Simulation summary

Ti2MoAl (Fm-3m) was studied in DFT-r2SCAN, where its volume per atom equals 15.9 Å3/atom.
Within PET-OMAD-S (machine-learned potential), ordered YIn0.5Ga0.5 (#38) is found to have a volume per atom of 25.1 Å3/atom.
Nb5W3 (#155) was studied in HISS, where its volume per atom equals 17.4 Å3/atom.
Within PET-OMat-S+D3(BJ) (machine-learned potential), wolframite-type InVO4 (#13) is found to have a volume per atom of 11.3 Å3/atom. Experiment gives InVO4 (Cmcm) a volume of 13.53 Å³/atom (diffraction).
WAl (#51) was studied in PET-OMAD-S (machine-learned potential), where its volume per atom equals 15.1 Å3/atom.
Within PBEsol+D3(BJ), AlTe (#160) (at 8 GPa) is found to have a volume per atom of 24.7 Å3/atom.
Within DFT-r2SCAN, SrLa2S2F4 (#139) (-1% biaxial strain in the (001) plane) is found to have a volume per atom of 17.9 Å3/atom.
Within DFT-PBEsol, RbIn4I5 (#87) (+1.5% biaxial strain in the (001) plane) is found to have a volume per atom of 42.3 Å3/atom.
ordered CdS0.25Se0.75 (#31) was studied in HISS, where its volume per atom equals 27.6 Å3/atom.
Within GFN1-xTB (tight binding), In4NPAs2 (#160) is found to have a volume per atom of 24.5 Å3/atom.
Within DFT-PBEsol, SnHg2Cd2S5 (#44) is found to have a volume per atom of 26.5 Å3/atom.
Na2GeBr4 (#65) was studied in DFT (LDA), where its volume per atom equals 26.9 Å3/atom.